Compound & Space group & experiment & Functional & Second-order elastic constant C$_{33}$ [GPa] & Second-order elastic constant C$_{44}$ [GPa] & Second-order elastic constant C$_{66}$ [GPa] \\
\hline
spinel-type K$_2$Cd(CN)$_4$ & - & - & vdW-DF3-opt2 & 22.3 & 1.9 & 1.9 \\
cubic In$_2$O$_3$ & - & - & r2SCAN+D4 & 256 & 66.0 & 66.0 \\
skutterudite CoP$_3$ & - & - & r2SCAN+D4 & 352 & 127 & 127 \\
Rb2CuCl4 & Cmce & - & MS2 & 27.1 & 13.4 & 5.5 \\
NASICON-type RbTi$_2$(PO$_4$)$_3$ & - & - & optB86b-vdW & 226 & 81.0 & 48.6 \\
C14 Laves phase TiCr$_2$ & - & - & rev-vdW-DF2 & 299 & 54.7 & 86.8 \\
ZrSiS & P4/nmm & - & r2SCAN & 195 & 91.0 & 130 \\
rock-salt RbBr & Fm-3m & C44 = 3.87 GPa (single crystal, 220 K) & rVV10 & 41.2 & 3.5 & 3.5 \\
olivine Mg$_2$SiO$_4$ & - & - & rVV10 & 308 & 75.1 & 61.8 \\
spinel ZnGa$_2$O$_4$ & Fd-3m & - & MS2 & 256 & 111 & 111 \\
hexagonal close-packed Tm & - & C33 = 81.5 GPa (ultrasonic velocities at room temperature), C44 = 28.2 GPa (ultrasonic velocities at room temperature) & PBEsol & 97.3 & 31.8 & 32.5 \\
ZnWO4 & P2/c & - & r2SCAN0 & 320 & 71.8 & 26.9 \\